DFT results

At the LDA level, a two-dimensional structure of GeSb2Se2Te2 (R3m, No. 160) (1 layer) (remark: doubtful) shows an E_vac − E_CBM of 5.28 eV.
At the PBEsol level, the (100) surface plane of beta-Ag2Se (4.5 Å film) shows an E_vac − E_CBM of 4.23 eV.
At the HSE06@PBE level, the (001) surface plane of baddeleyite (ZrO2) (7.8 Å film) shows an E_vac − E_CBM of 2.57 eV. In experiments on ZrO2 (phase not stated), the electron affinity is 2.5 eV.
At the r2SCAN+D3(BJ) level, the (010) surface plane of Sc4AlGaN6 (C2/m, No. 12) (9.2 Å film) shows an E_vac − E_CBM of 2.17 eV.
At the HSE06 level, a two-dimensional structure of Bi3SbSe6 (remark: doubtful) shows an E_vac − E_CBM of 4.90 eV.
According to HSEsol, a two-dimensional structure of Al2TeSe (remark: doubtful) has an E_vac − E_CBM of 3.53 eV.
According to PBE, the (100) surface plane of AlPO4 (I-4, No. 82) (5.1 Å film) has an E_vac − E_CBM of 2.63 eV.
According to LDA, the (100) surface plane of SnSi2CGe2 (Imm2, No. 44) (3.8 Å film) has an E_vac − E_CBM of 4.32 eV.
At the HSE06@PBE level, the (010) surface of SnSi5 (Imm2) (17.8 Å film, hydrogen-capped) shows an E_vac − E_CBM of 3.45 eV.
According to PBE0@PBE, the (010) surface plane of In2AlP2Sb (Imm2, No. 44) (10.6 Å film) has an E_vac − E_CBM of 3.69 eV.
According to LAK, a (100) film of Mg4ZnO5 (about 9 Å thick ({211} on the underlying cubic axes)) has an E_vac − E_CBM of 4.16 eV.
According to PBE, the (001) surface plane of anatase HfO2 (5.2 Å film) has an E_vac − E_CBM of 2.02 eV. Measurements on HfO2 (phase not stated) find an electron affinity of 2.7 eV.
According to HSE06@PBE, a two-dimensional structure of Mo2STe3 (Pmc2_1, No. 26) (2 layers) (remark: doubtful) has an E_vac − E_CBM of 3.32 eV.
According to PBE, the (10-10) surface of wurtzite AlP (P63mc) (16.7 Å film) has an E_vac − E_CBM of 3.88 eV.
According to HSE06@PBE, the (110) surface plane of RbCl (Pm-3m, No. 221) (8.2 Å film) has an E_vac − E_CBM of 1.00 eV. Experiment gives RbCl (Fm-3m) an electron affinity of 0.5 eV (film, photoelectric yield with synchrotron radiation).
According to PBE+D3(BJ), a two-dimensional structure of Zr3HfSe8 (Pmm2, No. 25) (2 layers) (remark: doubtful) has an E_vac − E_CBM of 5.10 eV.